First-principles data

MACE-MPA-0 (machine-learned potential) predicts that Li6NBr3 (space group P-3m1) has a volume of 16.7 Å³/atom. When Li6NBr3 (Fm-3m) is measured, the volume is 17.59 Å³/atom (diffraction).
DFT (LDA) gives Pt2AuMg3 (space group P4/mmm) (at 3 GPa) a volume of 15.2 Å³/atom.
DFT-PBEsol gives LiScSnPbO6 (space group R3) a volume of 12.1 Å³/atom.
DFT-PBEsol gives NbRh2Cu (space group Fm-3m) a volume of 14.0 Å³/atom.
r²SCAN+SOC gives BaRh2Sn (space group R-3m) (+1.5% uniaxial strain along [0001]) a volume of 25.6 Å³/atom.
PET-OMat-S (machine-learned potential) predicts that BaMg2Cu2 (space group I4/mmm) has a volume of 23.9 Å³/atom.
DFT-PBEsol predicts that MgHg2ZnTe2S2 (space group Fmm2) has a volume of 27.4 Å³/atom.
PET-OMAD-S (machine-learned potential) gives Co2PtNiAlSi (space group I2_12_12_1) a volume of 13.2 Å³/atom.
DFT-r2SCAN predicts that GaAl3N4 (space group C2/m) (-1% biaxial strain in the (001) plane) has a volume of 8.4 Å³/atom.
CHGNet 0.3.0 (machine-learned potential) gives Fe2P2O7 (space group C2/m) (remark: doubtful: it relaxed to a cell whose proportions differ from the given one's by over 8%) a volume of 11.5 Å³/atom. In the lab, Fe2P2O7 (P21/c) shows a volume of 11.11 Å³/atom (298 K, diffraction).
DFT-r2SCAN gives Al5AsSb4 (space group R3m) (+3% uniaxial strain along [1-100]) a volume of 28.6 Å³/atom.
SevenNet-0 (machine-learned potential) predicts that SrAgIn (space group Imm2) has a volume of 28.4 Å³/atom.
DFT-PBEsol gives HfSnO4 (space group Pmmm) a volume of 12.3 Å³/atom.
DFT (LDA) predicts that AlSiS (space group R-3m) has a volume of 20.9 Å³/atom.
DFT-PBEsol gives HfV3P2 (space group I4mm) (-0.75% biaxial strain in the (110) plane) a volume of 13.5 Å³/atom.
DFT-PBEsol predicts that SrRhGe3 (space group I4mm) has a volume of 19.7 Å³/atom.